Calculated properties

N3NbTi2 in P-3m1, No. 164, ε_[0001] = +1.5%, uniaxial | PBE | average DOS within approximately ±0.2 eV of the Fermi level: 0.453 states/eV per atom | energy difference ΔE with respect to the unstrained lattice: 2.275 meV/atom | applied uniaxial stress (σ > 0 for tension): 5.050 GPa
PtZnZr4 in C2/m, No. 12, ε_[100] = +3%, uniaxial | WC | average DOS within approximately ±0.2 eV of the Fermi level: 0.711 states/eV per atom
ordered K0.5Li0.5Au in P4/mmm, No. 123, at 2 GPa | PBE | average DOS within approximately ±0.2 eV of the Fermi level: 0.229 states/eV per atom
1T-PtSe2 in P-3m1, at 1 GPa | vdW-DF-cx | average DOS within approximately ±0.2 eV of the Fermi level: 0.247 states/eV per atom
NZr in P63/mmc, No. 194, (0001) biaxial strain, ε = -1.5% | PBEsol | average DOS within approximately ±0.2 eV of the Fermi level: 0.277 states/eV per atom | energy difference ΔE with respect to the unstrained lattice: 10.13 meV/atom | ⟨σ∥⟩ (tension positive): -9.067 GPa
bcc Ta | WC+SOC | average DOS within approximately ±0.2 eV of the Fermi level: 1.360 states/eV per atom | mean magnitude of the group velocity on the Fermi surface: 5.968 10⁵ m/s
PtSSe in C2/m, No. 12, (001) biaxial strain, ε = -2.4% | PBE (remark: doubtful) | average DOS within approximately ±0.2 eV of the Fermi level: 0.164 states/eV per atom
CrP2V in Imm2, No. 44 | rVV10 | average DOS within approximately ±0.2 eV of the Fermi level: 0.636 states/eV per atom | mean magnitude of the group velocity on the Fermi surface: 2.733 10⁵ m/s
rock-salt ZrC in Fm-3m | PW91 | average DOS within approximately ±0.2 eV of the Fermi level: 0.153 states/eV per atom | mean magnitude of the group velocity on the Fermi surface: 5.594 10⁵ m/s
Fe2Ge2MnNi in P3m1, No. 156 | PBE | average DOS within approximately ±0.2 eV of the Fermi level: 0.820 states/eV per atom | near-EF spin polarization: -26.33 % | highest spin magnetic moment among all atomic sites: 2.588 Bohr magnetons
BaP2Pd2 in P4/mmm, No. 123 | AM05 | average DOS within approximately ±0.2 eV of the Fermi level: 0.290 states/eV per atom
Zr2FeCu3 in R-3m | WC (remark: doubtful) | average DOS within approximately ±0.2 eV of the Fermi level: 0.893 states/eV per atom
ordered Si0.5Ge0.3Sn0.2 in R3m, No. 160, +2.4% uniaxial deformation along [0001], cell otherwise fixed | optB86b-vdW | average DOS within approximately ±0.2 eV of the Fermi level: 0.049 states/eV per atom
Ru3Ta in Pm-3m, No. 221 | PBE+SOC | average DOS within approximately ±0.2 eV of the Fermi level: 1.096 states/eV per atom | mean magnitude of the group velocity on the Fermi surface: 4.835 10⁵ m/s
ScFeGe in P-62m, -0.5% biaxial strain in the (10-10) plane | PBE | average DOS within approximately ±0.2 eV of the Fermi level: 1.006 states/eV per atom | near-EF spin polarization: -47.51 % | highest spin magnetic moment among all atomic sites: 2.006 Bohr magnetons | energy difference ΔE with respect to the unstrained lattice: 0.272 meV/atom | ⟨σ∥⟩ (tension positive): -0.601 GPa; vs lab value: unstrained ScFeGe (hexagonal Fe2P-type, P-62m): ordered moment = 0.53 μB (single crystal, for Fe, 4 K, single-crystal neutron diffraction)
Cu3Co in Imm2 | PBEsol | average DOS within approximately ±0.2 eV of the Fermi level: 0.775 states/eV per atom | mean magnitude of the group velocity on the Fermi surface: 3.047 10⁵ m/s | near-EF spin polarization: -47.40 % | highest spin magnetic moment among all atomic sites: 1.275 Bohr magnetons
hexagonal Co2Ge | PBEsol | average DOS within approximately ±0.2 eV of the Fermi level: 1.063 states/eV per atom
rock-salt ScAs in Fm-3m | PBE | average DOS within approximately ±0.2 eV of the Fermi level: 0.136 states/eV per atom | G_VRH: 54.21 GPa | VRH-averaged elastic modulus E: 134.4 GPa | single-crystal elastic constant C11: 192.3 GPa | single-crystal elastic constant C12: 32.62 GPa | single-crystal elastic constant C44: 41.65 GPa
CN3Ta4 in R-3m, No. 166, at 5 GPa | PBEsol | average DOS within approximately ±0.2 eV of the Fermi level: 0.357 states/eV per atom
CNNb2 in P3m1, No. 156, (0001) biaxial strain, ε = -1.5% | PBE | average DOS within approximately ±0.2 eV of the Fermi level: 0.627 states/eV per atom
Heusler MnRh2Sn in Fm-3m | revPBE+SOC | average DOS within approximately ±0.2 eV of the Fermi level: 0.490 states/eV per atom | mean magnitude of the group velocity on the Fermi surface: 3.818 10⁵ m/s | highest spin magnetic moment among all atomic sites: 3.827 Bohr magnetons
C2Mo3P in R32, No. 155, (0001) biaxial strain, ε = +2% | PBEsol | average DOS within approximately ±0.2 eV of the Fermi level: 0.279 states/eV per atom
CoHfNi2Si4 in Pm, No. 6, ε_[100] = +2%, uniaxial | WC | average DOS within approximately ±0.2 eV of the Fermi level: 0.416 states/eV per atom
Pt3S2Se4 in Cm, No. 8, ε_[001] = +2%, uniaxial | PBE | average DOS within approximately ±0.2 eV of the Fermi level: 0.171 states/eV per atom
CsCl-type AlCo | r²SCAN | average DOS within approximately ±0.2 eV of the Fermi level: 0.355 states/eV per atom | mean magnitude of the group velocity on the Fermi surface: 3.293 10⁵ m/s | G_VRH: 134.0 GPa | VRH-averaged elastic modulus E: 328.5 GPa | single-crystal elastic constant C11: 332.7 GPa | single-crystal elastic constant C12: 132.7 GPa; vs lab value: Young's modulus = 294 GPa (B2)
Al2NbRu4Ti in P4/mmm, No. 123, (001) biaxial strain, ε = +1% | r²SCAN | average DOS within approximately ±0.2 eV of the Fermi level: 0.616 states/eV per atom | energy difference ΔE with respect to the unstrained lattice: 3.513 meV/atom | ⟨σ∥⟩ (tension positive): 4.150 GPa
As3CuZn4 in P-6m2, No. 187 | PBE+D3(BJ) | average DOS within approximately ±0.2 eV of the Fermi level: 0.280 states/eV per atom
Ru3Pt in Pmm2, +1.6% uniaxial strain along [010] | r²SCAN | average DOS within approximately ±0.2 eV of the Fermi level: 1.085 states/eV per atom | mean magnitude of the group velocity on the Fermi surface: 3.934 10⁵ m/s | energy difference ΔE with respect to the unstrained lattice: 4.841 meV/atom | applied uniaxial stress (σ > 0 for tension): 7.195 GPa
InPb in Pm-3m | PBE | average DOS within approximately ±0.2 eV of the Fermi level: 0.522 states/eV per atom | mean magnitude of the group velocity on the Fermi surface: 12.45 10⁵ m/s | single-crystal elastic constant C11: 35.56 GPa | single-crystal elastic constant C12: 38.36 GPa | single-crystal elastic constant C44: 12.17 GPa
ReMoTe4 in P-6m2 | PBE | average DOS within approximately ±0.2 eV of the Fermi level: 0.621 states/eV per atom
RuPdGe in P4/nmm, +3% biaxial strain in the (001) plane, other dimensions held | AM05 | average DOS within approximately ±0.2 eV of the Fermi level: 1.306 states/eV per atom | near-EF spin polarization: -5.62 % | highest spin magnetic moment among all atomic sites: 0.358 Bohr magnetons
Ga6LaPd in P4/mmm, No. 123, -3.6% (110) biaxial strain, out-of-plane dimension fixed | PBE | average DOS within approximately ±0.2 eV of the Fermi level: 0.280 states/eV per atom | ⟨σ∥⟩ (tension positive): -7.819 GPa